{"compound": "ordered Cs0.5Rb0.5GaBr0.5Cl2.5", "space_group": "Imm2, no. 44", "method": "PBE+D3", "computed band-gap energy [eV]": 1.36}
{"compound": "ordered In0.25Ga0.75S", "space_group": "P3m1, no. 156", "system": "on the lattice of InGa3Se4", "method": "LDA", "computed band-gap energy [eV]": 0.54}
{"compound": "CaAu2Si2", "space_group": "I4/mmm", "method": "PBEsol", "ρλ along the c-axis [10⁻¹⁶ Ω m²]": 12.57}
{"compound": "Fe", "space_group": "Fm-3m, no. 225", "method": "revPBE", "remark": "doubtful", "volume [Å³/atom]": 10.3, "expt.": "volume 11.58 Å³/atom (diffraction)"}
{"compound": "ZrPtSi", "space_group": "Pnma, no. 62", "system": "+0.75% biaxial strain in the (001) plane", "method": "PET-OMAD-S (machine-learned potential)", "E(ε) − E(0) [meV/atom]": 1.773, "avg. in-plane stress (+ = tension) [GPa]": 2.328}
{"compound": "Ba2Mn2Sb2O", "space_group": "P63/mmc, no. 194", "system": "-1% uniaxial strain along [0001]", "method": "PET-OMat-S (machine-learned potential)", "E(ε) − E(0) [meV/atom]": 0.444, "σ_uniaxial (tensile > 0) [GPa]": -0.484}
{"compound": "CsBiF4", "space_group": "R-3m, no. 166", "method": "LDA", "conduction-band effective mass [m₀]": 1.18}
{"compound": "3C-GaP", "system": "+0.8% biaxial strain in the (001) plane", "method": "GW (G₀W₀@PBE)", "computed direct band gap [eV]": 2.304, "expt.": "unstrained GaP (F-43m): smallest direct gap 2.8 eV"}
{"compound": "Ta2WNbSe8", "space_group": "P3m1, no. 156", "method": "r2SCAN", "remark": "doubtful: it includes the strain energy of another functional's geometry", "formation energy [eV atom⁻¹]": -0.83}
{"compound": "BePbSeS", "space_group": "Pmm2, no. 25", "method": "PBEsol", "D(E) averaged from about 0.2 eV below to about 0.2 eV above EF [states/eV per atom]": 0.071}
{"compound": "In2Al3NAs4", "space_group": "Cm, no. 8", "method": "MACE-MPA-0 (machine-learned potential)", "Debye temperature (elastic) [K]": 297.6}
{"compound": "RbFeTe2", "space_group": "C2/c, no. 15", "system": "+1.5% biaxial strain in the (100) plane, other dimensions held", "method": "PBE", "highest spin moment of any atom [μB]": 2.971, "E(ε) − E(0) [meV/atom]": 1.496, "avg. in-plane stress (+ = tension) [GPa]": 0.471}
{"compound": "AlTaC2", "space_group": "P3m1, no. 156", "method": "PET-OMat-S (machine-learned potential)", "remark": "without LO-TO splitting", "highest-frequency Γ mode without LO–TO splitting [cm⁻¹]": 693}
{"compound": "ordered AlAs0.5Sb0.5", "space_group": "P-4m2, no. 115", "method": "GW (G₀W₀@LDA)", "computed direct band gap [eV]": 1.124}
{"compound": "ordered LiTa0.5Nb0.5S3", "space_group": "R3, no. 146", "method": "PBE", "volume [Å³/atom]": 19.5}
{"compound": "γ-Si3N4", "space_group": "Fd-3m, no. 227", "method": "SCAN", "remark": "doubtful: it includes the strain energy of another functional's geometry", "relative energy E_rel (reference: P31c structure) [meV/atom]": 157.3}
{"compound": "HfTiSe4", "space_group": "P-3m1", "system": "+3% uniaxial strain along [11-20]", "method": "r²SCAN+D3(BJ)", "E(ε) − E(0) [meV/atom]": 7.041, "σ_uniaxial (tensile > 0) [GPa]": 3.242}
{"compound": "LaYAl2O6", "space_group": "P4/mmm, no. 123", "method": "MACE-MPA-0 (machine-learned potential)", "GH [GPa]": 123.3, "Young's modulus (Voigt–Reuss–Hill average) [GPa]": 305.3, "elastic modulus C11 [GPa]": 333.6, "elastic modulus C12 [GPa]": 126.9, "elastic modulus C13 [GPa]": 122.1, "elastic modulus C33 [GPa]": 338.6}
{"compound": "NbMo3Te8", "space_group": "P-6m2, no. 187", "method": "vdW-DF-cx", "computed band-gap energy [eV]": 0.00}
{"compound": "In2GeSiO7", "space_group": "Cm, no. 8", "method": "r2SCAN", "remark": "without LO-TO splitting", "highest-frequency Γ mode without LO–TO splitting [cm⁻¹]": 1095}
{"compound": "TiVO4", "space_group": "P21/c, no. 14", "method": "PBEsol", "D(E) averaged from about 0.4 eV below to about 0.4 eV above EF [states/eV per atom]": 0.429, "spin polarisation near the Fermi level [%]": 86.20, "highest spin moment of any atom [μB]": 0.745}
{"compound": "cubic CaTiO3", "space_group": "Pm-3m, no. 221", "method": "optB86b-vdW", "formation energy [eV atom⁻¹]": -3.35, "expt.": "CaTiO3 (orthorhombic perovskite, Pnma): formation enthalpy -1660.6 kJ/mol, or -3.4423 eV/atom (298 K)"}
{"compound": "FeNiB", "space_group": "Ima2", "system": "+1.2% uniaxial strain along [010]", "method": "PET-OMat-S (machine-learned potential)", "E(ε) − E(0) [meV/atom]": 1.141, "σ_uniaxial (tensile > 0) [GPa]": 3.328}
{"compound": "InGaAlAs3", "space_group": "P3m1, no. 156", "method": "LAK", "formation energy [eV atom⁻¹]": -0.48}
{"compound": "BiSbO3", "space_group": "R-3, no. 148", "method": "PBEsol", "volume [Å³/atom]": 15.5}
{"compound": "ordered Ge0.75Si0.25", "space_group": "P-6m2, no. 187", "method": "GFN1-xTB (tight binding)", "elastic modulus C44 [GPa]": 30.54}
{"compound": "ordered InTe0.5S0.5", "space_group": "Fmmm, no. 69", "system": "+2% biaxial strain in the (100) plane", "method": "r2SCAN", "volume [Å³/atom]": 31.2}
{"compound": "Ba4Bi3", "space_group": "I-43d, no. 220", "method": "r2SCAN", "volume [Å³/atom]": 43.4, "expt.": "volume 41.94 Å³/atom (diffraction)"}
{"compound": "InAlNSb", "space_group": "R3m, no. 160", "method": "PET-OMat-S (machine-learned potential)", "elastic modulus C44 [GPa]": 22.61, "isotropic Poisson ratio (VRH)": 0.339, "longitudinal acoustic velocity (polycrystalline average) [km/s]": 4.221, "speed of sound (shear waves, polycrystal) [km/s]": 2.085, "Debye temperature (elastic) [K]": 248.1}
{"compound": "NbOBrI", "system": "nanosheet, -0.75% biaxial strain in its plane", "method": "PBE0@PBE", "computed direct band gap [eV]": 2.547}
{"compound": "HfTaC2", "space_group": "P-4m2, no. 115", "method": "PBE", "remark": "doubtful: it includes the strain energy of another functional's geometry", "formation energy [eV atom⁻¹]": -0.27}
{"compound": "ZrGeO4", "space_group": "I-4m2", "system": "+1.5% biaxial strain in the (110) plane", "method": "r2SCAN", "E(ε) − E(0) [meV/atom]": 3.653, "avg. in-plane stress (+ = tension) [GPa]": 3.416}